First-principles data

crystal, symmetry, case, experiment, theory, result
Cs3GdI6 (cesium gadolinium iodide), #163, -, -, DFT-PBE, ΔEf -1.55 eV atom⁻¹
TlAgS, P63/mmc, -, -, DFT (r2SCAN), density 7.80 g/cc; decomposition energy (negative if stable) 16 meV per atom; crystal binding energy relative to isolated atoms 2.92 eV atom⁻¹
CuF3, Fd-3m, -, -, DFT (r2SCAN), volume 15.4 Å³/atom
Ba3Fe4MoO12 (barium iron molybdenum oxide), #5, transition: Curie, -, DFT (r2SCAN), magnetic energy difference E_disordered − E_ordered 223 meV per spin; proportion of spin magnitude preserved under magnetic disorder 102 %; pressure of the spin-disordered paramagnetic state relative to the magnetically ordered state 1.3 GPa
NaMgF3, Cmcm, -, NaMgF3 (Pnma): formation enthalpy -1716 kJ/mol (298 K), DFT (r2SCAN), ΔEf -3.48 eV atom⁻¹
ilmenite NaNbO3, -, -, "NaNbO3 (lueshite, Pbcm): density 4.44 g/cm³", DFT-PBE, density 4.10 g/cc; decomposition energy (negative if stable) -64 meV per atom; crystal binding energy relative to isolated atoms 6.01 eV atom⁻¹
cubic CsEuCl3, -, -, -, DFT-PBE, density 3.55 g/cc; decomposition energy (negative if stable) 10 meV per atom; crystal binding energy relative to isolated atoms 3.67 eV atom⁻¹
AgCoF5 (silver cobalt fluoride), #12, -, -, r2SCAN+U, ΔEf -1.78 eV atom⁻¹
USb2O6, C2/m, -, -, r2SCAN+D4, valence-band-edge weight projected onto antimony s orbitals 27 %
TaI5 (tantalum iodide), #2, -, TaI5 (phase not stated): formation enthalpy -79.7 kcal/mol (298 K), r2SCAN+rVV10, ΔEf -0.53 eV atom⁻¹
NiCrO(PO4), #15, -, -, r2SCAN+U, density 4.30 g/cc; decomposition energy (negative if stable) -21 meV per atom
Cr2(CN2)3, #167, compare: mixture, -, DFT (LDA), LDA equilibrium volume 10.44 Å³/atom; formation energy in the local density approximation -0.202 eV atom⁻¹; highest LDA on-site magnetic moment 2.30 μB
intermetallic La3Ce4Th4, #139, -, -, DFT (r2SCAN), volume 31.0 Å³/atom
Si(NH3)H3I, #31, -, -, PBE+D3, calculated VBM–CBM gap 4.06 eV
Li2SiF6, P312, start: r²SCAN, -, GW (G₀W₀@r2SCAN), calculated VBM–CBM gap 14.17 eV
NaPt, P63/mmc, -, -, DFT (r2SCAN), volume 19.1 Å³/atom
PbPtBr6 (lead platinum bromide), #84, -, -, r2SCAN+rVV10, ΔEf -0.63 eV atom⁻¹
AgMg2AlS4, Pmn21, -, -, DFT (r2SCAN), volume 22.0 Å³/atom
GdLuO3 (gadolinium lutetium oxide), #161, -, -, DFT (r2SCAN), largest atomic magnetic moment 6.85 μB; saturation magnetisation μ_0M_s 0.00 T; E(lowest non-FM order) − E(FM) -1 meV per magnetic atom
cubic CsLiMoO4, -, -, -, r2SCANh, volume 21.2 Å³/atom
PoI2, #12, -, -, r2SCAN+rVV10, net spin moment 0.00 μ_B/atom
Li2BaTiO4, I-42m, -, -, hybrid DFT (HSE06), calculated VBM–CBM gap 6.12 eV
Cs2LiAs7 (cesium lithium arsenide), #4, -, -, r2SCAN+rVV10, volume 31.4 Å³/atom
SrF2 (strontium fluoride), #136, -, -, hybrid DFT (HSE06), calculated VBM–CBM gap 8.40 eV
RaSnSe2S, #62, -, -, r2SCAN+rVV10, ΔEf -1.23 eV atom⁻¹
double perovskite Cs2BiInCl6, -, -, -, r2SCAN+rVV10, volume 35.1 Å³/atom
RhGe3P3, #160, -, -, DFT (r2SCAN), ΔEf -0.22 eV atom⁻¹
IrZnGa, Fdd2, -, -, DFT (r2SCAN), density 13.01 g/cc; crystal binding energy relative to isolated atoms 4.21 eV atom⁻¹; Fermi-level density of states 0.095 per eV per atom
intermetallic Li2MgSn, #216, -, -, r2SCAN+rVV10, density 3.39 g/cc; decomposition energy (negative if stable) -4 meV per atom; crystal binding energy relative to isolated atoms 2.53 eV atom⁻¹
RbRh2P2, I4/mmm, -, -, DFT (r2SCAN), volume 21.1 Å³/atom
L12 MnNi3, Pm-3m, -, saturation moment per atom 1.02 μB (atomically ordered), DFT-PBE, net spin moment 1.23 μ_B/atom
BeScAlS4 (beryllium scandium aluminum sulfide), #62, -, -, r2SCANh, density 2.47 g/cc